TM gives monoclinic tin mercury zinc sulfide (SnHg2Zn3S6) in #5 (remark: doubtful: it includes the strain energy of another functional's geometry) an energy of formation of -0.39 eV/atom.

DFT (r2SCAN) gives Ag2ZnSnSTe3 in Cm an energy of formation of -0.30 eV/atom.

DFT (PBEsol) predicts that AuAg2In2 in I4mm has an energy of formation of -0.05 eV/atom.

DFT (r2SCAN) gives LaPt4ZnGa2 in R-3m an energy of formation of -0.87 eV/atom.

SCAN predicts that WSiC2 in P63mc has an energy of formation of 0.34 eV/atom.

DFT (r2SCAN) gives cubic cesium potassium vanadium iodide (Cs2KVI6) in #225 an energy of formation of -1.45 eV/atom.

DFT (LDA) predicts that trigonal titanium molybdenum rhenium selenide (TiMoReSe6) in #156 (remark: doubtful: it includes the strain energy of another functional's geometry) has an energy of formation of -0.62 eV/atom.

HSE06+D3(BJ) predicts that monoclinic TiSn3TeS7 in #6 (remark: doubtful: it includes the strain energy of another functional's geometry) has an energy of formation of -0.71 eV/atom.

r²SCAN+D3(BJ) predicts that Ba3NaMg4 in P4/mmm (remark: doubtful: it includes the strain energy of another functional's geometry) has an energy of formation of 0.03 eV/atom.

SevenNet-l3i5 (machine-learned potential) predicts that orthorhombic Hf-Fe-Pt compound Hf4Fe3Pt in #47 has an energy of formation of -0.52 eV/atom.

DFT (r2SCAN) gives Co3SiTe4 in I-42m (remark: doubtful: it includes the strain energy of another functional's geometry) an energy of formation of 0.24 eV/atom.

DFT (LDA) predicts that trigonal Pd2SbTe3 in #164 (remark: doubtful: it includes the strain energy of another functional's geometry) has an energy of formation of -0.34 eV/atom.

rev-vdW-DF2 predicts that trigonal GePbC2 in #156 has an energy of formation of 1.03 eV/atom.

DFT (PBEsol) predicts that chalcopyrite beryllium silicon nitride has an energy of formation of -1.30 eV/atom.

DFT (PBEsol) gives trigonal Li9Mg2GeO3 in #164 an energy of formation of -0.97 eV/atom.

DFT (r2SCAN) gives orthorhombic Pd-Sn compound PdSn4 in #68 an energy of formation of -0.15 eV/atom. Measurements on PdSn4 (Ccce) find a formation enthalpy of -0.2798 eV/atom.

MACE-MPA-0 (machine-learned potential) gives Ba3MoN3 in Cmcm an energy of formation of -0.65 eV/atom.

DFT (LDA) predicts that In2Ge3S3Te3 in R3m (remark: doubtful: it includes the strain energy of another functional's geometry) has an energy of formation of -0.24 eV/atom.

hybrid DFT (HSE06) predicts that Pd2AuSn in P4/mmm has an energy of formation of -0.47 eV/atom.

rSCAN gives tetragonal barium gold palladium germanide (BaAuPdGe2) in #119 (remark: doubtful: it includes the strain energy of another functional's geometry) an energy of formation of -0.57 eV/atom.

PET-OMAD-S (machine-learned potential) gives Au3BiTe4 in C2/m an energy of formation of -0.06 eV/atom.

SCAN gives La2Co3RuGe4 in P-4m2 (remark: doubtful: it includes the strain energy of another functional's geometry) an energy of formation of -0.66 eV/atom.

PET-OMat-S (machine-learned potential) gives tetragonal yttrium cobalt phosphide (YCo2P2) in #139 an energy of formation of -1.04 eV/atom.

DFT (r2SCAN) gives Al3Ni4 in I4/mmm an energy of formation of -0.40 eV/atom.